CrGe4 [Im-3m]
functional: AM05
magnetic moment per atom: 0.31 μ_B/atom

MgCu₄Sn [F4̄3m, No. 216], (001) plane strained biaxially by +2%
functional: SCAN+rVV10
volume per atom: 14.2 Å³ per atom

InAl₂P₂As [Cm, No. 8]
functional: r2SCAN meta-GGA
ρ: 3.703 g/cc
average nearest-neighbor distance: 2.408 angstrom
lattice constant a: 13.28 angstrom
unit-cell parameter b: 4.013 angstrom
unit-cell edge length c: 5.684 angstrom
lattice angle β of the conventional cell: 115.2 °

Ga₇N₂P₂As₃ [R3m, No. 160]
functional: PET-OMat-S (machine-learned potential)
volume per atom: 19.4 Å³ per atom

ordered YAgSe₁.₅S₀.₅ [Cm, No. 8], at 4 GPa
functional: r²SCAN+D3(BJ)
average electronic part of the relative permittivity: 7.447
isotropically averaged refractive index n(λ → ∞): 2.729

Mo₄Pt₃Ag [Cmm2, No. 35]
functional: EAM (force field)
min. optical phonon freq. at Γ (imag. as negative): 43.85 1/cm

B8 AlP
functional: DFT (PBEsol)
remark: without LO-TO splitting
highest phonon wavenumber at q = 0 (without LO–TO splitting): 432 1/cm

RuNi₇ [Fm3̄m, No. 225]
functional: LAK
density of states within about 0.2 eV of the Fermi energy: 0.767 states/eV per atom
electron spin polarization in an energy window around E_F: -63.29 %
largest single-site spin moment (m_max): 1.737 μB

C54 TiGe2 [Fddd]
functional: HSE06 hybrid DFT
density of states within about 0.2 eV of the Fermi energy: 0.256 states/eV per atom

TiSi4TaC6 [P3m1], -1.2% biaxial strain in the (10-10) plane
functional: DFT (PBEsol)
remark: doubtful
dimensionless electron–phonon coupling λ_el-ph: 0.574
electron mean free path at 300 K: 2.838 nm

B19 TiPt [Pmma]
functional: optB86b-vdW
density of states within about 0.2 eV of the Fermi energy: 1.032 states/eV per atom
average electron speed at the Fermi level: 3.279 10⁵ m/s

Mg₃TlN [Pm3̄m, No. 221]
functional: r2SCAN meta-GGA
ν (Hill average): 0.242
longitudinal sound speed in the polycrystalline material: 4.945 km/s
polycrystalline transverse sound velocity: 2.887 km/s
Debye temperature from elastic wave velocities: 374.5 K

2H-CuAlO₂, uniaxial strain ε = -1.5% along [11̄00]
functional: r2SCAN meta-GGA
remark: without LO-TO splitting
highest phonon wavenumber at q = 0 (without LO–TO splitting): 872 1/cm
measured: unstrained CuAlO2 (delafossite, R-3m): highest zone-centre phonon 767 cm⁻¹ (powder, Raman spectroscopy)

HfCu₄Zn [F4̄3m, No. 216]
functional: r2SCAN meta-GGA
density of states within about 0.2 eV of the Fermi energy: 0.172 states/eV per atom

Ni₂Ag₃ [R3̄m, No. 166]
functional: DFT (PBEsol)
volume per atom: 14.2 Å³ per atom

ordered In₀.₇₅Ga₀.₂₅As₀.₇₅Sb₀.₂₅ [Pm, No. 6], uniaxial strain ε = -0.75% along [001]
functional: DFT (PBEsol)
volume per atom: 28.2 Å³ per atom

Si₆CSn₂Ge₃ [C2, No. 5]
functional: HSE06 hybrid DFT
calculated VBM–CBM gap: 0.49 eV

Y6Zn2AlIn3 [I4mm]
functional: HISS
density of states within about 0.4 eV of the Fermi energy: 0.409 states/eV per atom

Ag₂SiS₃ [Cmc2₁, No. 36]
functional: r2SCAN meta-GGA
volume per atom: 21.3 Å³ per atom

LuIrSi3 [I4mm]
functional: HSE12s
volume per atom: 16.5 Å³ per atom

ordered Ga₀.₈Al₀.₂P₀.₈As₀.₂ [Imm2, No. 44]
functional: HSE06 hybrid DFT
calculated minimum vertical band gap: 2.152 eV

AgH₄MoNSe₄ [I4̄, No. 82]
functional: r²SCAN+D3(BJ)
effective mass of electrons: 2.60 mₑ

MgSbO₃ [R3̄, No. 148]
functional: SevenNet-0 (machine-learned potential)
ΔE_f: -1.85 eV atom⁻¹

Ti₆Al₃C₂N [Cm, No. 8], (010) plane strained biaxially by +1.2%
functional: DFT (PBEsol)
remark: without LO-TO splitting
highest phonon wavenumber at q = 0 (without LO–TO splitting): 695 1/cm